InGa2Sb3 in No. 44, (1 0 0)-oriented surface, 6.6 Å thick; PBEsol; E_surf 0.53 J m-2
zinc-blende GaN in No. 216, (1 1 0)-oriented surface, 11.3 Å thick; PET-OMat-S (machine-learned potential); E_surf 1.74 J m-2
GeBi2S2Te2 in No. 160; HSEsol; calculated band gap 1.19 eV
fcc Ir in Fm-3m; PBEsol; V/N 14.0 Å³ per atom; vs expt.: volume 14.15 Å³/atom (diffraction)
ScCoSi in No. 62; PBE; V/N 14.6 Å³ per atom
NiCu5 in No. 12, (0 1 0)-oriented surface, 7.5 Å thick; r²SCAN (remark: doubtful: it includes the strain energy of another functional's geometry); E_surf 1.87 J m-2
AuPb2Sn2 in Aea2; PET-MAD-S 1.6 (machine-learned potential); compression modulus 45 GPa
ordered Mo0.5W0.5Se2 in No. 187, sulfur at the selenium position (next to 3 Mo), 1/16 substitution; HSE06; calculated max. energy gap near EF 1.261 eV; calculated energy gap between occupied and unoccupied states 1.261 eV; vs expt.: Mo0.5W0.5Se2 (monolayer, P63/mmc): optical gap 1.63 eV (monolayer, 12 K, photoluminescence)
orthorhombic GeS, indium at the germanium position, 12.5% In doping; rev-vdW-DF2; calculated max. energy gap near EF 0.294 eV; calculated energy gap between occupied and unoccupied states 0.000 eV; vs expt.: undoped GeS (orthorhombic, Pnma): band gap 1.8 eV
Co2NiRuSi8 in No. 123; PET-OMat-S (machine-learned potential); E_form -0.39 eV per atom
ScAuGe in No. 186, (10-10)-oriented surface, 11.2 Å thick; PBEsol; E_surf 1.66 J m-2
MgCd2ZnSe4 in I-4; PBE; calculated max. energy gap near EF 1.115 eV; calculated energy gap between occupied and unoccupied states 1.115 eV